At the r2SCAN+D4 level, CaHOF (R3m) (-0.8% biaxial strain in the (0001) plane) shows an ε_s of 5.1.
At the r2SCAN+SOC level, Bi1 Br1 Ca2 (R-3m) (+2% axial strain in the [0001] direction) shows a volume of 33.3 Å³ per atom.
According to MS0, B6 Mo2 Ta3 W1 (C2) has an electronic DOS in a window of about ±0.4 eV centered on the Fermi energy of 0.329 states/eV per atom and an enthalpy of mixing ΔH_mix from the Amm2 end members TaMoB2 and TaWB2 of -1.382 meV atom⁻¹.
At the DFT (PBEsol) level, Ra3SrS4 (Cmmm) shows an aggregate shear-wave velocity V_S of 2.090 km s⁻¹ and a Debye temperature from elastic constants of 216.3 K.
At the vdW-DF2 level, Au1 H2 Li1 (R-3m) (remark: without LO-TO splitting) shows a top zone-centre optical mode of 1911 1/cm.
Experiment gives K1 La1 O2 (R-3m) a volume of 18.49 Å³/atom (diffraction). According to DFT (LDA), K1 La1 O2 (P6_3/mmc) has a volume of 17.6 Å³ per atom.
At the DFT (r2SCAN) level, Mo1 Nb2 Ru3 (P4/mmm) shows a theoretical band gap of 0.00 eV.
According to DFT (PBEsol), Hg2 Se3 Zn1 (P3m1) (under 2 GPa) has a lattice parameter along the a axis of 4.157 Å, a length of lattice vector c of 10.30 Å, a volumetric mass density of 7.576 g/cm3, an average nearest-neighbor distance ⟨d_NN⟩ of 2.517 Å, a minimum distance from Hg to its nearest neighbors of 2.591 Å and a maximum distance from Hg to its first-shell neighbors of 2.610 Å.